DFT results

Task: estimate the optB86b-vdW result for the Pd-In compound Pd2In3 (space group P-3m1, No. 164) (-1.6% biaxial strain parallel to (0001)).
Answer: volume 19.8 Å³/atom

Q: What does PET-MAD-S 1.6+D3(BJ) (machine-learned potential) give for beta-cristobalite-type GeO2 (space group I-42d, No. 122) (under uniaxial strain of +1.2% in the [001] direction)?
A: The volume is 15.6 Å³/atom.
Measurements on unstrained GeO2 (P42/mnm) find a volume of 9.22 Å³/atom (diffraction).

Task: estimate the WC result for AgGa2AsTe2 (space group I-4m2, No. 119).
Answer: volume 27.8 Å³/atom

Task: estimate the r2SCAN-L result for lead platinum oxide (PbPtO4) (space group P2/m, No. 10).
Answer: volume 12.6 Å³/atom

Task: estimate the PBEsol+D3(BJ) result for silver tin antimonide (AgSnSb) (space group F-43m, No. 216) (under uniaxial strain of +0.75% in the [001] direction).
Answer: volume 24.5 Å³/atom

Q: What does r2SCAN-L give for the Ta-Co compound Ta2Co (space group I4/mcm, No. 140)?
A: The volume is 15.4 Å³/atom.
When it is measured, the volume is 15.49 Å³/atom (diffraction).

Q: What does r2SCAN+rVV10 give for calcium zinc oxide (Ca3Zn5O8) (space group P3m1, No. 156)?
A: The volume is 13.7 Å³/atom.

Q: What does PET-OMat-S (machine-learned potential) give for potassium barium iodide (KBaI3) (space group Cmcm, No. 63)?
A: The volume is 50.3 Å³/atom.